First-principles data

formula & symmetry & method & average volume per atom [A^3/atom] & measured \\
\hline
strontium digermanide & #164 & B3LYP & 27 & volume 25.11 Å³/atom (diffraction) \\
Ca3Ga3TaSi2O14 & P321 & PBE & 13 & volume 12.34 Å³/atom (293 K, diffraction) \\
Li2Pt3B & P4332 & vdW-DF2 & 14 & volume 12.84 Å³/atom (diffraction) \\
olivine lithium ferrophosphate & - & PBE+U & 11 & volume 10.39 Å³/atom (293 K, diffraction) \\
η-Sn$_{4}$Au & #68 & vdW-DF-cx & 25 & Sn4Au (Aea2): volume 24.84 Å³/atom (diffraction) \\
A15 Mo3Si & Pm-3n & SCAN & 14 & volume 14.64 Å³/atom (diffraction) \\
rock-salt sodium fluoride & #225 & vdW-DF2 & 13 & volume 12.49 Å³/atom (341 K, diffraction) \\
thallium tetrathiophosphate & #62 & PBEsol & 26 & volume 26.53 Å³/atom (diffraction) \\